{"compound": "orthorhombic MgTi", "space_group": "Cmme, No. 67", "method": "r2SCAN", "formation energy [eV/atom]": 0.03}
{"compound": "LaMg2Sb2", "space_group": "P-3m1", "method": "r2SCAN+rVV10", "formation energy [eV/atom]": -0.85}
{"compound": "6H-BaTiO3", "method": "r2SCAN", "formation energy [eV/atom]": -3.41, "measured": "BaTiO3 (P4mm): formation enthalpy -1660 kJ/mol (298 K, Barin's thermochemical tables)"}
{"compound": "Hf2NiAl3", "space_group": "R-3m", "method": "r2SCAN", "formation energy [eV/atom]": -0.59}
{"compound": "hexagonal Ta2Mn3Ir", "space_group": "P6_3/mmc, No. 194", "method": "r2SCAN", "formation energy [eV/atom]": -0.29}
{"compound": "hexagonal MgNiO3", "space_group": "P6_3/mmc, No. 194", "method": "r2SCAN+U", "formation energy [eV/atom]": -1.19}
{"compound": "hexagonal LuSi2", "space_group": "P6/mmm, No. 191", "method": "r2SCAN", "formation energy [eV/atom]": -0.43}
{"compound": "zinc-blende YN", "method": "r2SCAN", "formation energy [eV/atom]": -1.67, "measured": "YN (cubic, Fm-3m): formation enthalpy -299.2 kJ/mol (298 K)"}